1. tetragonal BaPbO3 [I4/mcm]: DFT (PBEsol) unit cell dimension a 5.987 angstrom, c 8.723 angstrom, theoretical density 8.339 g cm⁻³, average distance from each atom to its closest neighbor 2.284 angstrom, Pb–neighbour distance averaged over the 6 closest atoms 2.173 angstrom; vs experiment: BaPbO3 (perovskite, Pm-3m): density 8.3 g/cm³
2. Ba1 S1 Se1 [Cc, #9]: DFT (PBE) theoretical density 4.296 g cm⁻³, average distance from each atom to its closest neighbor 2.600 angstrom, unit cell dimension a 9.522 angstrom, unit cell dimension b 4.912 angstrom, c 9.283 angstrom, angle between the a and c axes of the conventional cell 117.8 °
3. Ge1 O8 Si3 [P3, #143]: AM05 hole effective mass (harmonic mean over directions) 1.935 m_e
4. Ge3 Pb1 [P-4m2, #115], V_Pb^{×}, 32-atom supercell: PBE+rVV10L D(E) averaged from about 0.4 eV below to about 0.4 eV above EF 0.314 states/eV per atom
5. rock-salt HfC [Fm-3m], (001) surface, 9.2 Å film: DFT (PBE) D(E) averaged from about 0.2 eV below to about 0.2 eV above EF 0.147 states/eV per atom
6. Hf3TiC4 [Cmmm], Mn substituting for Ti, 1 in 4: DFT (PBEsol) near-EF spin polarization 5.16 %
7. CdHgS2 [P3m1], (11-20) surface, 6.3 Å film: DFT (PBE) CBM depth below vacuum 4.34 eV
8. Mo1 Nb1 Re1 S8 W1 [Pmm2, #25]: rev-vdW-DF2 V/N 17.8 Å³/atom
9. Al2 As4 B1 Ga1 [P-42m, #111]: DFT (PBEsol) electron band mass 0.22 m_e
10. Co2 Rh1 [P-3m1, #164]: DFT (PBE) V/N 12.3 Å³/atom
11. wurtzite CdS [P63mc], (10-10) surface, 3.6 Å film: revPBE valence band maximum below the vacuum level 5.67 eV; vs experiment: CdS (P63mc): ionisation energy 7.26 eV (photoemission)
12. Hf1 K1 O6 Sc1 Sn1 [Pm, #6]: SevenNet-0 (machine-learned potential) V/N 14.2 Å³/atom
13. C5 Ta8 [R-3m, #166]: LAK D(E) averaged from about 0.4 eV below to about 0.4 eV above EF 0.398 states/eV per atom
14. (0 1 0) Mo1 Si8 W3 surface [Cmmm, #65], t_film = 7.9 Å: DFT (r2SCAN) work function φ 4.62 eV
15. (11-20) C1 Si3 surface [R3m, #160], t_film = 8.2 Å: DFT-LDA D(E) averaged from about 0.2 eV below to about 0.2 eV above EF 0.290 states/eV per atom
16. In2BrCl [Pm]: revTPSS theoretical band gap 1.04 eV
17. (0001) hexagonal diamond Sn surface [P63/mmc, #194], 7.7 Å layer with hydrogen surface passivation: DFT (PBE) distance between the slab's top and bottom atomic planes, not counting H 4.679 angstrom, shortest distance between non-H atoms 2.855 angstrom
18. C2 Nb1 Zr1 [R-3m, #166], V_Nb^{×}, 28-atom supercell: DFT-LDA D(E) averaged from about 0.4 eV below to about 0.4 eV above EF 0.289 states/eV per atom
19. Al3Ir [P63/mmc], Cu substituting for Al, 1 in 36: DFT (PBE) ΔE_sub -0.41 eV
20. (0 0 1) O4 W1 Zn1 surface [P2/c, #13], t_film = 5.0 Å: HSE06@PBE theoretical smallest valence-to-conduction band gap at the same k-point 5.719 eV
21. C1 Hf2 N2 Zr1 [P3m1, #156], Cl_C, 1 of 4 replaced: DFT (r2SCAN) D(E) averaged from about 0.4 eV below to about 0.4 eV above EF 0.277 states/eV per atom
22. In, (001) film, about 13 Å thick, with Sn for the outermost In: DFT (PBEsol) D(E) averaged from about 0.2 eV below to about 0.2 eV above EF 0.355 states/eV per atom
23. (11-20) Ba1 F6 Sn1 surface [R-3, #148], t_film = 11.4 Å: DFT (PBE) CBM depth below vacuum 4.13 eV
24. (0 1 0) Ge2 N4 Sn1 surface [P21/m, #11], t_film = 4.8 Å: DFT (PBE) CBM depth below vacuum 5.81 eV
25. (11-20) Ge1 Si2 Sn1 surface [R3m, #160], 4.1 Å layer with hydrogen surface passivation: DFT (PBE) E_surf with the bulk solid and H2 molecules as reference states 0.154 J m-2
26. (0 1 0) Al1 Ga1 N1 P1 surface [Cm, #8], t_film = 7.0 Å: PBE+D3 (remark: doubtful: it includes the strain energy of another functional's geometry) surface energy per unit area 0.96 J m-2
27. Hf1 S4 V1 [C2/m, #12]: PBE+D3(BJ) average interlayer distance d 5.641 angstrom
28. (0 1 0) Cd1 O4 Zn3 surface [Cm, #8], t_film = 6.6 Å: DFT (PBE) CBM depth below vacuum 4.82 eV
29. (1 0 1) Ni1 Ru1 Si4 surface [P4/mmm, #123], t_film = 9.5 Å: DFT (PBEsol) D(E) averaged from about 0.2 eV below to about 0.2 eV above EF 0.520 states/eV per atom
30. (0 0 1) orthorhombic NiGe surface [Pnma, #62], t_film = 11.5 Å: r²SCAN+rVV10 work function φ 4.56 eV
31. rock-salt CaS [Fm-3m, #225]: GW (G₀W₀@PBE) theoretical band gap 3.95 eV; vs experiment: band gap 4.41 eV
32. (1 0 0) La1 Pd2 Sb2 surface [P4/nmm, #129], t_film = 9.3 Å: DFT (PBEsol) work function φ 4.20 eV